Calculated properties

Q: What does DFT (PBEsol) give for the Ba1 Ni1 O5 Y2(100) surface (space group Immm, orthorhombic) (slab thickness = 7.5 Å) (remark: not the ground state; doubtful: two programs disagree under PBEsol)?
A: The magnetization M is 0.2 μB/atom.

Q: What does rVV10 give for Mn1 Te2 (space group P-3m1, trigonal)?
A: The VRH-averaged elastic modulus E is 38.89 GPa, the single-crystal elastic constant C11 is 69.03 GPa, the single-crystal elastic constant C12 is 20.95 GPa, the single-crystal elastic constant C13 is 26.83 GPa, the single-crystal elastic constant C33 is 42.99 GPa and the single-crystal elastic constant C44 is 12.42 GPa.

Task: estimate the mBEEF result for Ge2 O7 Y2 (space group C2/m, monoclinic).
Answer: volume per atom 14 Å3/atom
In experiments on Ge2 O7 Y2 (P43212), the volume is 13.01 Å³/atom (295 K, diffraction).

Q: What does vdW-DF-C09 give for a neutral missing S atom in S1 Sb3 Zr5 (space group P-31m, trigonal) (54-atom supercell, referenced to the pure elements) (remark: doubtful: it includes the strain energy of another functional's geometry)?
A: The defect formation energy is 3.1 eV.